Computed values

| crystal | space group | case | method | remark | result | experiment |
|---|---|---|---|---|---|---|
| calcium silver germanide (CaAgGe) | P63/mmc, hexagonal | - | MACE-MPA-0 (machine-learned potential) | - | volume per atom 22.5 Å³/atom | - |
| Cl2 I1 Li1 | P63/mmc, hexagonal | - | GAM | doubtful | static εr 47.7 | - |
| potassium copper oxide (KCu3O2) | P2, monoclinic | - | DFT (PBEsol) | - | volume per atom 15.4 Å³/atom | - |
| ordered InP0.2As0.8 | I-4, tetragonal | - | PET-OMAD-S (machine-learned potential) | - | volume per atom 27.7 Å³/atom | - |
| Al1 Ga2 N1 P2 | P3m1, trigonal | - | WC | doubtful: it includes the strain energy of another functional's geometry | ΔHf -0.36 eV per atom | - |
| platinum aluminum silicide (PtAl4Si) | R-3m, rhombohedral | - | r2SCAN meta-GGA | - | density of states within about 0.2 eV of the Fermi energy 0.283 states/eV per atom | - |
| C1 N1 Na1 O1 | R3m, rhombohedral | at 5 GPa | r2SCAN+rVV10 | - | me* 0.60 mₑ | - |
| Mg6 S1 Se2 Te3 | Pm, monoclinic | - | r2SCAN meta-GGA | - | lowest optical-branch frequency at the BZ center (negative for an imaginary mode) 41.31 1/cm | - |
| Ag3Al5 intermetallic | P4mm, tetragonal | - | DFT (PBEsol) | - | phonon-limited basal-plane resistivity at 300 K 5.369 micro-ohm cm; phonon contribution to the c-axis resistivity at 300 K 12.06 micro-ohm cm; electron-phonon interaction constant lambda 0.319; conduction-electron mean free path at 300 K 16.71 nm | - |
| potassium bismuth selenide (KBiSe2) | R3m, rhombohedral | - | DFT-LDA | - | lowest optical-branch frequency at the BZ center (negative for an imaginary mode) 70.62 1/cm | - |
| rubidium cerium sulfide (RbCeS2) | R-3m, rhombohedral | - | optB86b-vdW | - | maximum local spin moment 0.955 Bohr magnetons | - |
| BaCoPtP2 | I-4m2 | - | DFT-LDA | - | density of states within about 0.2 eV of the Fermi energy 0.777 states/eV per atom; spin polarization ratio near the Fermi energy 1.02 %; maximum local spin moment 0.550 Bohr magnetons | - |
| LiPd2Au9 intermetallic | P-3m1, trigonal | - | r2SCAN+rVV10 | - | density of states within about 0.4 eV of the Fermi energy 0.307 states/eV per atom | - |
| Al1 Ga2 P1 Sb2 | P3m1, trigonal | +1.5% uniaxial strain along [1-100], other dimensions held | r2SCAN meta-GGA | - | average nearest-neighbor distance ⟨dNN⟩ 2.518 Å; shortest P–neighbor distance in the first coordination shell 2.364 Å; longest P bond length in the first coordination shell 2.549 Å | - |
| beta-InSe | - | - | HSE06+D3 | - | computed E_gap 1.28 eV | band gap 1.34 eV (as the energy of the lowest free exciton, at 17 K, by optical absorption, on a single crystal) |
| indium zirconium telluride (InZrTe) | P4/nmm, tetragonal | - | AM05 | doubtful: it includes the strain energy of another functional's geometry | ΔHf -0.32 eV per atom | - |